DFT results

Compound  Symmetry  Case  experiment  Theory  Remark  Result
ordered Zn0.5Cd0.5Se  P3m1  -  -  PET-OMAD-S (machine-learned potential)  -  volume 25 Å³/atom
ZnHfO3  Cm  -  -  PBE  -  formation energy -2.4 eV/atom
MnFe2CoB2  Cm  (001) biaxial strain, ε = +1.6%  -  SevenNet-0 (machine-learned potential)  -  energy relative to the unstrained cell 4.291 meV/atom; mean in-plane stress, positive in tension 4.686 GPa
NbZrS2Te2  -  sheet, -1.2% biaxial strain in its plane  -  r²SCAN+rVV10  -  work function 4.9 eV
zinc germanium nitride  P3m1  -  ZnGeN2 (Pna21): volume = 11.40 Å³/atom (diffraction)  PBEsol  -  volume 12 Å³/atom
La2CoTiO6  P4/mmm  -  -  AM05  -  density of states within about 0.2 eV of the Fermi level 0.181 states/eV per atom; spin polarisation near the Fermi level -10.60 %
Zn3Ga2O6  R3m  -  -  PBE  -  volume 12 Å³/atom
VFeC  P3m1  -0.8% uniaxial strain along [0001]  -  revPBE  -  density of states within about 0.2 eV of the Fermi level 0.921 states/eV per atom; mean Fermi velocity 2.243 10⁵ m/s; spin polarisation near the Fermi level 21.11 %; largest spin moment on one atom 1.297 μB; energy relative to the unstrained cell 0.637 meV/atom; uniaxial stress, positive in tension -2.231 GPa
γ-P3N5  Imm2  -2.4% biaxial strain in the (001) plane  -  revTPSS  -  calculated smallest direct gap 3.314 eV
La2MnAlO6  P4/mmm  at 4 GPa  -  PBEsol  -  volume 11 Å³/atom
SnNiBr4  -  2D sheet, at the lattice parameters of CoNiBr4  -  PBEsol  doubtful  work function 5.2 eV
macedonite (lead titanate)  -  -  electronic permittivity = 7 (300 K), refractive index = 2.668 (ceramic, at 633 nm)  PBEsol  -  lowest optical phonon at the zone centre (negative if imaginary) 89.05 cm⁻¹; mean electronic relative permittivity 7.197; long-wavelength refractive index (mean over directions) 2.683; birefringence (extraordinary less ordinary index) -0.110